| crystal | space group | system | lab value | method | result |
|---|---|---|---|---|---|
| NaMnF5 | Immm, #71 | - | - | DFT-HSE06 | computed E_g 3.93 eV |
| TcNiSi | Pnma, #62 | - | - | DFT-r2SCAN | magnetic moment 0.00 Bohr magnetons per atom |
| Cs2LiCl3 | Cmcm, #63 | - | - | DFT-HSE06 | computed minimum vertical gap between the valence and conduction bands 6.63 eV |
| C6H12PON3 | R3m, #160 | - | volume 7.89 Å³/atom (diffraction) | r2SCAN+D4 | atomic volume 7.8 Å^3/atom |
| hexagonal NiSb | - | - | - | DFT-r2SCAN | bulk elastic modulus 125 GPa |
| CaTi2O4-type Fe3O4 | - | - | Fe3O4 (magnetite, Fd-3m): formation enthalpy -1120.9 kJ/mol, or -1.6596 eV/atom (298.15 K) | DFT-r2SCAN | formation energy -1.53 eV/atom |
| Tl2HgF4 | P4/mmm, #123 | - | - | DFT-r2SCAN | computed E_g 2.04 eV |
| Bi2GaTe2Br5 | P-1, #2 | - | - | DFT-HSE06 | computed E_g 1.45 eV |
| Rb2ZrF6 | P-3m1, #164 | - | - | DFT-r2SCAN | formation energy -3.68 eV/atom |
| CoPS | Pmn2_1, #31 | - | - | DFT-PBE | magnetic moment 0.00 Bohr magnetons per atom |
| MgZrN2 | R-3m, #166 | - | - | DFT-PBE | atomic volume 11.6 Å^3/atom |
| CoCdH3 | Pm-3m | - | - | DFT-r2SCAN | magnetic moment 0.00 Bohr magnetons per atom |
| Ni3Cu | I4/mmm, #139 | - | - | DFT-PBE | maximum local magnetic moment 0.59 μ_B; magnetization 0.42 T; modulus of the electron spin polarization P(E_F) 68 %; energy change from FM to the most stable non-FM ordering 31 meV per magnetic atom |
| KMoSe2 | Cmmm, #65 | - | - | DFT-r2SCAN | atomic volume 27.1 Å^3/atom |
| MnFeCoNi | F-43m | - | - | DFT-PBE | atomic volume 11.9 Å^3/atom |
| K2AgCuF6 | P4/mbm, #127 | - | - | DFT-r2SCAN | formation energy -2.23 eV/atom |
| Sr2Pt11Au6 | R-3m | - | - | DFT-r2SCAN | computed E_g 0.00 eV |
| BaBiRuO5 | C2/c, #15 | - | - | DFT-r2SCAN | atomic volume 14.7 Å^3/atom |
| NbSe2Br2 | C2/m, #12 | - | - | DD-r2SCANH with spin-orbit coupling | computed E_g 2.04 eV |
| HfFeRu4Ge2 | I4_1/amd, #141 | - | - | DFT-PBE | formation energy -0.37 eV/atom |
| InOBr | Pmmn, #59 | - | - | DFT-PBE | ρ 4.73 g/cm^3; formation energy ΔE_cp relative to the most competing phases -9 meV/atom; cohesive energy 3.52 eV/atom |
| TiFeCoGe | P4/nmm, #129 | nonmagnetic calculation | - | DFT-r2SCAN | formation energy -0.30 eV/atom |
| Ti2ReFe | Fm-3m | - | - | DFT-PBE | formation energy -0.37 eV/atom |
| LiMgPdSn-type MnCoNiAl | - | double counting: fixed, kelvin: 600 | - | PBEsol+DMFT at 600 K with a fixed double counting | magnetic-ion character at the poorer band edge in DMFT, set to 0 if gapless or if a wide band determines the gap 0.0 % |
| LuMgBC2 | P4/nmm | - | - | DFT-r2SCAN | magnetic moment 0.00 Bohr magnetons per atom |
| GdBiMn2O6 | Pmc21 | - | - | DFT-r2SCAN | ρ 8.03 g/cm^3; formation energy ΔE_cp relative to the most competing phases 51 meV/atom; cohesive energy 5.30 eV/atom |
| TlCr2F7 | C2/m | - | - | r2SCAN+rVV10 | bulk elastic modulus 37 GPa |
| (C4N2Cl4)(Cl2)2 | P-1, #2 | - | - | r2SCAN+D4 | ρ 2.01 g/cm^3; formation energy ΔE_cp relative to the most competing phases 133 meV/atom |
| CeMnRu2Si2 | Cmmm, #65 | - | - | the learned potential PET-OMATPES, at its own relaxed structure and not DFT's | volume V after geometry optimisation with a machine-learned force field 16.16 Å^3/atom; MLIP formation energy (MLIP-relaxed structures) -0.669 eV/atom; energy relative to competing phases from a machine-learning potential at its own optimized geometries 117 meV/atom |
| YMgSn | P6_3/mmc, #194 | - | - | DFT-r2SCAN | ρ 5.13 g/cm^3; cohesive energy 3.60 eV/atom; density of states at the Fermi energy 0.23 per eV per atom |
| BeMn2O4 | Pnma, #62 | - | - | DFT-HSE06 | formation energy -2.15 eV/atom |
| K2LiLaP2 | P-4m2 | - | - | DFT-r2SCAN | ρ 2.70 g/cm^3; formation energy ΔE_cp relative to the most competing phases 35 meV/atom; cohesive energy 3.24 eV/atom |